Computed values

MoTe2, ultrathin sheet, ε_biax = +1.2% in plane; GGA-PBE (remark: without LO-TO splitting); highest-frequency Γ mode without LO–TO splitting 284 1/cm
GeSe6Sn2, ultrathin sheet; GGA-PBE (remark: without LO-TO splitting); highest-frequency Γ mode without LO–TO splitting 265 1/cm
Fe4Mn3Ni (No. 12); MEAM (force field) (remark: without LO-TO splitting); highest-frequency Γ mode without LO–TO splitting 287 1/cm
TiSn3O8 (Immm), -4.5% uniaxial strain along [100]; r²SCAN (remark: without LO-TO splitting); highest-frequency Γ mode without LO–TO splitting 784 1/cm
hcp Ge (P63/mmc); PBE+rVV10L (remark: without LO-TO splitting); highest-frequency Γ mode without LO–TO splitting 126 1/cm [experimental value: Ge (P63/mmc): highest zone-centre phonon 299.4 cm⁻¹ (nanostructure, doped, polarised micro-Raman at room temperature)]
CdHgMgTe3 (No. 156); GGA-PBEsol (remark: without LO-TO splitting); highest-frequency Γ mode without LO–TO splitting 251 1/cm
La2YLuO6 (Pm); GGA-PBE (remark: without LO-TO splitting); highest-frequency Γ mode without LO–TO splitting 532 1/cm
Co2Fe2YZr (No. 44); MACE-MPA-0 (machine-learned potential) (remark: without LO-TO splitting); highest-frequency Γ mode without LO–TO splitting 248 1/cm
α-Cl2Mg (No. 166), under an applied pressure of 2 GPa; BLYP+D3(BJ) (remark: without LO-TO splitting); highest-frequency Γ mode without LO–TO splitting 370 1/cm
Al2LuO6Y (No. 121); GGA-PBEsol (remark: without LO-TO splitting); highest-frequency Γ mode without LO–TO splitting 792 1/cm
TiRh (Pm-3m), on the lattice of FeRh; GGA-PBE (remark: without LO-TO splitting); highest-frequency Γ mode without LO–TO splitting 234 1/cm
PtS4Sn (No. 10), (001) biaxial strain, ε_∥ = -2.25%, ε_⊥ = 0; PBE+D3(BJ) (remark: without LO-TO splitting); highest-frequency Γ mode without LO–TO splitting 340 1/cm
MoSSe (P-3m1), -1.5% biaxial strain in the (0001) plane; GFN1-xTB (tight binding) (remark: doubtful: it relaxed to a cell whose proportions differ from the given one's by over 8%; without LO-TO splitting); highest-frequency Γ mode without LO–TO splitting 376 1/cm [experimental value: MoSSe (Janus 2H-type monolayer, P3m1): highest zone-centre phonon 444 cm⁻¹ (monolayer, 10 K, Raman)]
NSc (No. 225); DFT-LDA (remark: without LO-TO splitting); highest-frequency Γ mode without LO–TO splitting 317 1/cm [experimental value: NSc (Fm-3m): highest zone-centre phonon 340.7 cm⁻¹ (film, spectroscopic ellipsometry)]
ordered Hf0.5Ti0.5B2 (No. 191), under uniaxial strain of +1.2% in the [0001] direction; r²SCAN (remark: without LO-TO splitting); highest-frequency Γ mode without LO–TO splitting 870 1/cm
tetragonal BaTiO3 (P4mm), -1.5% biaxial strain in the (100) plane; SevenNet-0 (machine-learned potential) (remark: without LO-TO splitting); highest-frequency Γ mode without LO–TO splitting 577 1/cm [experimental value: unstrained BaTiO3 (tetragonal perovskite, P4mm): highest zone-centre phonon 520 cm⁻¹ (powder, 300 K, Raman spectroscopy)]
LaBO3 (Pnma), at 3 GPa; GGA-PBEsol (remark: without LO-TO splitting); highest-frequency Γ mode without LO–TO splitting 1373 1/cm
Ti2CO2 (I-4m2); PBE+D3(BJ) (remark: without LO-TO splitting); highest-frequency Γ mode without LO–TO splitting 723 1/cm
ScPS4 (I-4); PET-OMAD-S+D3(BJ) (machine-learned potential) (remark: without LO-TO splitting); highest-frequency Γ mode without LO–TO splitting 548 1/cm
zinc-blende Sn0.5Ge0.5; DFT-LDA (remark: without LO-TO splitting); highest-frequency Γ mode without LO–TO splitting 234 1/cm
ordered Ge0.25Si0.75 (No. 156), under an applied pressure of 1 GPa; Tersoff (force field) (remark: without LO-TO splitting); highest-frequency Γ mode without LO–TO splitting 525 1/cm [experimental value: Ge0.25Si0.75 (diamond-type random alloy, Fd-3m): highest zone-centre phonon 502 cm⁻¹ (film, 300 K, Raman scattering)]
AgF3K2 (No. 164); SevenNet-0 (machine-learned potential) (remark: without LO-TO splitting); highest-frequency Γ mode without LO–TO splitting 248 1/cm
ordered Sc0.5In0.5N (No. 166), under an applied pressure of 2 GPa; GGA-PBE (remark: without LO-TO splitting); highest-frequency Γ mode without LO–TO splitting 572 1/cm
purple plague (AuAl2) (Fm-3m), -1% uniaxial strain along [111]; r²SCAN (remark: without LO-TO splitting); highest-frequency Γ mode without LO–TO splitting 267 1/cm